LaRh2As2 (P4/nmm): theory against experiment

Lattice constant c. Calculations give 10.03 Å with DFT (PBE) and 9.936 Å with DFT (r2SCAN). In the lab it is 9.88 Å (CaBe2Ge2-type tetragonal, 300 K, x-ray diffraction) and 9.862 Å (tetragonal).